Computed values

As measured, SnS (orthorhombic, Pnma) has a band gap of 1.07 eV (ceramic). HSE06@PBE gives SnS (tin(II) sulfide) (P4/nmm) (input structure in space group P4/nmm) a calculated band gap Eg of 0.6 eV.
r²SCAN predicts that U4ReOsAl6 (P-3m1) (+3% uniaxial strain along [0001]) has a calculated band gap Eg of 0.0 eV.
PBEsol+DMFT predicts that VTaS4 (P-1) has a calculated band gap Eg of 0.0 eV.
r2SCAN+SOC gives La8Al2Sb2SeS3 (C2/m) a calculated band gap Eg of 0.0 eV.
r²SCAN gives C6H12N2O4 (P-1) a calculated band gap Eg of 3.5 eV.
GGA-PBEsol gives MgCdAgInS4 (Cm) (shear strain of +5.4% between the [001] and [010] directions) a calculated band gap Eg of 0.4 eV.
Experiment gives MgTiO3 (geikielite, R-3) a band gap of 3.7 eV. WC predicts that MgTiO3 (magnesium metatitanate) (P4mm) has a calculated band gap Eg of 2.9 eV.
HSE06@PBE gives Mg2SnSiN4 (I-4) (+1% uniaxial strain along [001]) a calculated band gap Eg of 3.4 eV.
r²SCAN predicts that Cd3ZnS2Te2 (R3m) (biaxially strained by +1% in the (0001) plane) has a calculated band gap Eg of 0.6 eV.
MN12-SX predicts that In2Ga2AlSb5 (C2) has a calculated band gap Eg of 0.5 eV.
GGA-PBEsol predicts that TiFe2B4 (Immm) has a calculated band gap Eg of 0.0 eV.
GGA-PBEsol gives Ir2Rh4Al3Sn3 (Pmmm) a calculated band gap Eg of 0.0 eV.